Crystal, Symmetry, System, Functional, Remark, Result, experimental value
GeP, -, "silicon incorporated on the germanium sublattice (site 3 of 3) in a sheet, 1 out of 18", HSE06+D3(BJ), -, theoretical widest gap near the Fermi level 2.442 eV; theoretical gap between filled and empty levels 2.442 eV, -
ScInSiGeO7, P1, -, HSE03, -, theoretical widest gap near the Fermi level 4.912 eV; theoretical gap between filled and empty levels 4.912 eV, -
GaSe, -, "Si substituting for Ga in a sheet, under +2% of biaxial strain in its plane, 1 in 18", GGA-PBE, -, theoretical widest gap near the Fermi level 1.548 eV; theoretical gap between filled and empty levels 0.000 eV, -
trigonal Li₂BrI, "P3m1, No. 156", "neutral bromine monovacancy, simulation box of 36 atoms", PBE+D3(BJ), -, theoretical widest gap near the Fermi level 2.516 eV; theoretical gap between filled and empty levels 0.694 eV, -
orthorhombic AlBN₂, "Pmc2₁, No. 26", "mercury incorporated on the aluminum sublattice, doped with 25% mercury", HSE06+D3(BJ), -, theoretical widest gap near the Fermi level 2.793 eV; theoretical gap between filled and empty levels 0.000 eV; net spin moment of the cell 1 μB; largest spin moment on one atom 0.266 μB, -
Sc2CdS4, I41/amd, "Zn substituting for Cd, 1 in 4", DFT-LDA, -, theoretical widest gap near the Fermi level 0.611 eV; theoretical gap between filled and empty levels 0.611 eV, "undoped Sc2CdS4 (spinel, Fd-3m): band gap 2.3 eV"
GeBi2Sb2Te7, P3m1, "Ti substituting for Sb (site 2 of 2), 1 in 6", HSE, doubtful, theoretical widest gap near the Fermi level 0.299 eV, -
monoclinic W₃S₄Se₂, "Cm, No. 8", "neutral tungsten monovacancy (next to 5 S and 1 Se), simulation box of 27 atoms", r2SCAN0, -, theoretical widest gap near the Fermi level 0.671 eV; theoretical gap between filled and empty levels 0.000 eV, -
hexagonal Ga₂TeSe, "P6̄m2, No. 187", "neutral tellurium antisite on the selenium site, simulation box of 32 atoms", PBE+D3(BJ), -, theoretical widest gap near the Fermi level 0.241 eV; theoretical gap between filled and empty levels 0.241 eV, "GaTe0.5Se0.5 (alloy, monoclinic, C2/m): band gap 1.8 eV (nanostructure, photoluminescence)"
rhombohedral SiSn, "R3̄m, No. 166", -, GGA-PBEsol, -, theoretical widest gap near the Fermi level 0.339 eV; theoretical gap between filled and empty levels 0.339 eV, -
monoclinic SnSi₄C₅, "Cm, No. 8", "nitrogen incorporated on the carbon sublattice (site 5 of 5), 1 out of 15", GFN1-xTB (tight binding), -, theoretical widest gap near the Fermi level 1.311 eV; theoretical gap between filled and empty levels 0.000 eV, -
RbYS2, R-3m, "neutral Rb vacancy, 28-atom cell", optB88-vdW, -, theoretical widest gap near the Fermi level 2.419 eV; theoretical gap between filled and empty levels 0.000 eV, "RbYS2 (R-3m): band gap 4.04 eV (doped, band edge in photoluminescence excitation)"